Simulation summary

crystal  space group  system  functional  remark  result  experiment
Fe₃Co₂Ni  P3̄m1, no. 164  -  WC  -  magnetic moment 2.03 μB per atom  -
Na2In2GeS6  Cc  -  HSE06@PBE  -  calculated minimum vertical band gap 3.363 eV  band gap 3.17 eV (powder, 298 K, UV-vis diffuse reflectance)
Fe₂ZrO₅  Cmcm, no. 63  -  PBE+U  -  volume per atom 12.8 Å³/atom  -
ordered Ba₀.₅Ca₀.₅Al₄  Cmmm, no. 65  -  PBE  -  average DOS within approximately ±0.2 eV of the Fermi level 0.261 states/eV per atom  -
Mg2Zn2TeSe3  Fmm2  +0.75% biaxial strain in the (001) plane  PBE  -  directionally averaged hole effective mass (harmonic mean) 0.347 m₀; strain energy 0.471 meV atom⁻¹; average in-plane stress (σxx + σyy)/2 (tensile > 0) 0.399 GPa  -
rutile SnO₂  -  +1.6% strain along [001], no Poisson relaxation  rigid-ion Morse (force field)  -  minimum optical phonon frequency ω_min at the Γ point (imaginary modes negative) 169.6 cm-1  -
Ge₂C₃  R3m, no. 160  at 4 gigapascals  LDA  -  average DOS within approximately ±0.2 eV of the Fermi level 0.154 states/eV per atom  -
PtNi₃Si₂  P3̄m1, no. 164  -  SevenNet-0 (machine-learned potential)  -  Voigt–Reuss–Hill shear modulus 14.81 GPa; Young's modulus (Voigt–Reuss–Hill average) 43.50 GPa; c11 274.4 GPa; c12 271.3 GPa; c13 175.4 GPa; c33 299.6 GPa  -
WSeTe  -  nanosheet, biaxially strained in plane by +4.8%  Stillinger-Weber (force field)  without LO-TO splitting  maximum zone-center phonon frequency (no LO-TO splitting) 345 cm-1  -
ordered Si₀.₅Ge₀.₂₅Sn₀.₂₅  P4̄m2, no. 115  uniaxial strain ∥ [001]: -3%  LDA  -  volume per atom 23.3 Å³/atom  -
ordered MoS₀.₂₅Te₁.₇₅  Pm, no. 6  -  HSE06@PBE  -  calculated Eg 0.96 eV  -
MgZnO2  P3m1  -  rVV10  doubtful: it includes the strain energy of another functional's geometry  formation enthalpy -2.24 eV/atom  -